Computed values

Formula; Symmetry; System; observed; Theory; Remark; Highest Γ-point phonon frequency [cm-1]
rhombohedral Pb2Pd2ScTa; R3m; -; -; PET-OMat-S (machine-learned potential); without LO-TO splitting; 198
tantalum disulfide; -; free-standing 2D crystal, +3.2% biaxial strain in its plane; -; DFT-LDA; without LO-TO splitting; 362
cubic ordered AlP0.5As0.5; P213; -; -; GFN1-xTB (tight binding); without LO-TO splitting; 403
dhcp aluminum; P63/mmc; -; -; PBE+D3(BJ); without LO-TO splitting; 339
MoP; P-6m2; -3% biaxial strain in the (10-10) plane, other dimensions held; unstrained MoP (P-6m2): highest zone-centre phonon 409 cm⁻¹ (single crystal, Raman at room temperature); DFT (PBE); without LO-TO splitting; 441
Hf5SiN8; I-4; -; -; PET-OMat-S (machine-learned potential); without LO-TO splitting; 797
rhombohedral AlB2In2P5; R3m; -; -; PET-OMat-S (machine-learned potential); without LO-TO splitting; 714
ReSeTe; -; sheet; -; PET-OMAD-S (machine-learned potential); without LO-TO splitting; 234